DFT results

r²SCAN+rVV10 run on rhombohedral CaHg (R-3m, rhombohedral) finished: average DOS within approximately ±0.4 eV of the Fermi level = 0.544 states/eV per atom
PBEsol run on cubic K3Li (Fm-3m, cubic) finished: average DOS within approximately ±0.4 eV of the Fermi level = 0.683 states/eV per atom, VRH shear modulus G = 1.61 GPa, isotropic Young's modulus in the Voigt–Reuss–Hill (VRH) scheme = 4.34 GPa, highest zone-center phonon frequency of the computed cell = 126.4 1/cm, ΔE_mix vs. Im-3m K and Im-3m Li = 96.79 meV/atom, νH = 0.347
PBE run on rocksalt ZrC finished: average DOS within approximately ±0.4 eV of the Fermi level = 0.164 states/eV per atom
r²SCAN+rVV10 run on hexagonal YRu3B2 (P6/mmm, hexagonal) finished: average DOS within approximately ±0.4 eV of the Fermi level = 0.641 states/eV per atom
PBEsol run on NaCl-type HfC finished: average DOS within approximately ±0.4 eV of the Fermi level = 0.145 states/eV per atom, VRH shear modulus G = 192.2 GPa, isotropic Young's modulus in the Voigt–Reuss–Hill (VRH) scheme = 460.5 GPa, elastic modulus C11 = 547.5 GPa, elastic modulus C12 = 108.0 GPa, elastic modulus C44 = 175.7 GPa [observed: shear modulus = 179 GPa (rock salt), Young's modulus = 424 GPa (rock salt), C11 = 500 GPa (B1 NaCl, 298 K), C12 = 114 GPa (B1 NaCl, 298 K), C44 = 180 GPa]
PBE run on tetragonal AgPb (P4/mmm, tetragonal) finished: average DOS within approximately ±0.4 eV of the Fermi level = 0.365 states/eV per atom
WC run on cubic YTi3N4 (Pm-3m, cubic) finished: average DOS within approximately ±0.4 eV of the Fermi level = 0.404 states/eV per atom
PBEsol run on Rb2Na (P-3m1) finished: average DOS within approximately ±0.4 eV of the Fermi level = 0.705 states/eV per atom, ΔE_mix vs. Im-3m Rb and Im-3m Na = 23.33 meV/atom
PBEsol run on HfTiN2 (P4/nmm), 2 + 2 superlattice finished: average DOS within approximately ±0.4 eV of the Fermi level = 0.367 states/eV per atom, VRH shear modulus G = 172.9 GPa, isotropic Young's modulus in the Voigt–Reuss–Hill (VRH) scheme = 428.7 GPa, νH = 0.239, polycrystalline P-wave velocity = 7.086 km/s, aggregate shear-wave velocity VS = 4.147 km/s
PBE run on tetragonal TiNbC2 (P4/mmm, tetragonal), superlattice with 1/1 periodicity finished: average DOS within approximately ±0.4 eV of the Fermi level = 0.321 states/eV per atom, orientationally averaged unscreened plasma frequency = 5.826 eV, free-carrier plasma energy in the ab plane = 5.783 eV, ħω_p,c = 5.911 eV, direction-averaged ρλ = 9.795 10⁻¹⁶ Ω m², in-plane ρλ product = 9.863 10⁻¹⁶ Ω m²
PBEsol run on tetragonal LaSnPb2 (P4/mmm, tetragonal) finished: average DOS within approximately ±0.4 eV of the Fermi level = 0.592 states/eV per atom, VRH shear modulus G = 26.33 GPa, isotropic Young's modulus in the Voigt–Reuss–Hill (VRH) scheme = 68.56 GPa, highest zone-center phonon frequency of the computed cell = 128.9 1/cm, alloy formation enthalpy from the Pm-3m parent compounds LaPb3 and LaSn3 = 7.270 meV/atom, νH = 0.302
LAK run on MgCd5 (P-62m) finished: average DOS within approximately ±0.4 eV of the Fermi level = 0.234 states/eV per atom
rev-vdW-DF2 run on fcc Pt finished: average DOS within approximately ±0.4 eV of the Fermi level = 1.537 states/eV per atom
PBE run on tetragonal Pt3Ga (I4/mcm, tetragonal) finished: average DOS within approximately ±0.4 eV of the Fermi level = 0.566 states/eV per atom
PBE run on cubic Hf3NbC4 (Pm-3m, cubic) (remark: doubtful) finished: average DOS within approximately ±0.4 eV of the Fermi level = 0.216 states/eV per atom
PBEsol run on cubic KBa3 (Fm-3m, cubic) finished: average DOS within approximately ±0.4 eV of the Fermi level = 1.581 states/eV per atom, VRH shear modulus G = 2.57 GPa, isotropic Young's modulus in the Voigt–Reuss–Hill (VRH) scheme = 6.89 GPa, highest zone-center phonon frequency of the computed cell = 90.92 1/cm, ΔE_mix vs. Im-3m K and Im-3m Ba = 126.5 meV/atom, νH = 0.341
LDA run on tetragonal Zn2SeO (P-4m2, tetragonal) (remark: doubtful) finished: average DOS within approximately ±0.4 eV of the Fermi level = 0.038 states/eV per atom
PBE+D3 run on cubic Cu (Fm-3m, cubic) finished: average DOS within approximately ±0.4 eV of the Fermi level = 0.319 states/eV per atom
PBEsol run on CrMo (Pm-3m) finished: average DOS within approximately ±0.4 eV of the Fermi level = 0.701 states/eV per atom, VRH shear modulus G = 119.4 GPa, isotropic Young's modulus in the Voigt–Reuss–Hill (VRH) scheme = 313.4 GPa, highest zone-center phonon frequency of the computed cell = 267.4 1/cm, ΔE_mix vs. Im-3m Cr and Im-3m Mo = 62.29 meV/atom, νH = 0.312
PBEsol run on trigonal TaNbC (P3m1, trigonal), superlattice with 1/1 periodicity finished: average DOS within approximately ±0.4 eV of the Fermi level = 0.389 states/eV per atom, VRH shear modulus G = 125.5 GPa, isotropic Young's modulus in the Voigt–Reuss–Hill (VRH) scheme = 323.2 GPa, highest zone-center phonon frequency of the computed cell = 650.1 1/cm, orientationally averaged unscreened plasma frequency = 3.043 eV, free-carrier plasma energy in the ab plane = 2.978 eV
PBEsol run on CsCl-type MgRh (Pm-3m, cubic) finished: average DOS within approximately ±0.4 eV of the Fermi level = 0.816 states/eV per atom, VRH shear modulus G = 65.41 GPa, isotropic Young's modulus in the Voigt–Reuss–Hill (VRH) scheme = 167.9 GPa, elastic modulus C11 = 190.3 GPa, elastic modulus C12 = 99.08 GPa, elastic modulus C44 = 83.30 GPa
LDA run on tetragonal CoNiAl2 (P4/mmm, tetragonal) finished: average DOS within approximately ±0.4 eV of the Fermi level = 0.601 states/eV per atom, largest local spin magnetic moment μ_spin = 0.000 Bohr magnetons
revTPSS run on tetragonal Y2PS (P4/mmm, tetragonal) finished: average DOS within approximately ±0.4 eV of the Fermi level = 0.299 states/eV per atom
PBEsol run on α-Ge finished: average DOS within approximately ±0.4 eV of the Fermi level = 0.040 states/eV per atom, VRH shear modulus G = 48.41 GPa, isotropic Young's modulus in the Voigt–Reuss–Hill (VRH) scheme = 117.4 GPa, elastic modulus C11 = 116.2 GPa, elastic modulus C12 = 44.02 GPa, elastic modulus C44 = 58.91 GPa [observed: shear modulus = 52 GPa (300 K, sqrt(C44(C11-C12)/2) from single-crystal constants), Young's modulus = 130.3 GPa (cubic, 298 K), C11 = 128.8 GPa (300 K), C12 = 48.3 GPa (single crystal, 298 K, adiabatic), C44 = 66.8 GPa (single crystal, 298 K)]
PBEsol run on B2 PtAl (Pm-3m, cubic) finished: average DOS within approximately ±0.4 eV of the Fermi level = 0.338 states/eV per atom, highest zone-center phonon frequency of the computed cell = 285.5 1/cm
WC run on cubic TaC (remark: doubtful) finished: average DOS within approximately ±0.4 eV of the Fermi level = 0.303 states/eV per atom
PBEsol run on tetragonal AlIn (P4/mmm, tetragonal) finished: average DOS within approximately ±0.4 eV of the Fermi level = 0.438 states/eV per atom, highest zone-center phonon frequency of the computed cell = 192.6 1/cm
PBEsol run on LaLuS2 (P4/mmm) finished: average DOS within approximately ±0.4 eV of the Fermi level = 0.478 states/eV per atom, alloy formation enthalpy from the Fm-3m parent compounds LaS and LuS = 97.42 meV/atom
PBE run on body-centered cubic Li, initialized in the I-43d phase finished: average DOS within approximately ±0.4 eV of the Fermi level = 0.475 states/eV per atom, total energy with respect to the body-centered cubic phase = 0.54 meV/atom
WC run on erlichmanite (OsS2) (remark: doubtful) finished: average DOS within approximately ±0.4 eV of the Fermi level = 0.067 states/eV per atom
optB88-vdW run on cubic Mg4AgAu3Sb4 (P-43m, cubic) finished: average DOS within approximately ±0.4 eV of the Fermi level = 0.161 states/eV per atom
PBEsol run on LiAg (P4/mmm), 3 + 3 superlattice (remark: doubtful) finished: average DOS within approximately ±0.4 eV of the Fermi level = 0.304 states/eV per atom